| formula | space group | method | formation energy per atom [eV per atom] | measured |
|---|---|---|---|---|
| demicheleite-(Cl) (BiSCl) | Pnma | PET-MAD-S 1.6+D3(BJ) (machine-learned potential) | -0.88 | formation enthalpy = -208 kJ/mol, or -0.717 eV per atom (give or take 0.023, at 298 K, from decomposition pressures) |